{"formula": "Cd4 S2 Se1 Te1", "sg": "#8", "case": "+3% uniaxial strain along [010]", "xc": "HSE06@PBE", "calculated band gap [eV]": 1.36}
{"formula": "As4 Br3 P3", "case": "2D sheet, +2.4% uniaxial strain along a shortest lattice vector", "xc": "revTPSS", "calculated lowest direct bandgap [eV]": 0.841}
{"formula": "rhombohedral KNbO3", "sg": "#160", "xc": "PBE", "atomic volume [A^3/atom]": 13.4, "lab value": "KNbO3 (P4mm): volume = 12.98 Å³/atom (diffraction)"}
{"formula": "C3 Nb1 Ta1 Ti1", "sg": "#107", "case": "-0.8% biaxial strain in the (001) plane", "xc": "LDA", "DOS within ~0.2 eV of E_F [states/eV per atom]": 0.321, "elastic strain energy [meV/atom]": 3.544, "average in-plane normal stress (+ tensile, − compressive) [GPa]": -6.735}
{"formula": "Fe4Pd", "sg": "I4/mmm", "case": "on the lattice of Fe4Ni", "xc": "PBE", "DOS within ~0.2 eV of E_F [states/eV per atom]": 0.870, "electron spin polarization in an energy window around E_F [%]": -12.79, "maximum site-projected spin moment [Bohr magnetons]": 2.517}
{"formula": "cubic perovskite BaMoO3", "sg": "#221", "case": "-2% biaxial strain in the (110) plane", "xc": "rev-vdW-DF2", "elastic strain energy [meV/atom]": 11.52, "average in-plane normal stress (+ tensile, − compressive) [GPa]": -7.066}
{"formula": "Ca2 Mg1 O7 V2", "sg": "#36", "xc": "PBE+U", "atomic volume [A^3/atom]": 11.5}
{"formula": "ordered Hg0.25Zn0.75S", "sg": "#156", "case": "+0.75% biaxial strain in the (0001) plane", "xc": "PW91", "electron effective mass [mₑ]": 0.12}
{"formula": "In1 O3 Sc1", "sg": "#161", "case": "at 5 GPa", "xc": "PBEsol", "volume strain ε_V [%]": -2.703}
{"formula": "ordered MnSe0.5Te0.5", "case": "2D sheet", "xc": "PBE", "remark": "doubtful", "electron work function [eV]": 4.53}
{"formula": "chalcopyrite CuGaSe2", "sg": "#122", "xc": "r2SCAN+D3(BJ)", "atomic volume [A^3/atom]": 21.5, "lab value": "volume = 21.76 Å³/atom (293 K, diffraction)"}
{"formula": "LaNiO3", "sg": "Pm-3m", "xc": "r²SCAN", "DOS within ~0.2 eV of E_F [states/eV per atom]": 0.235}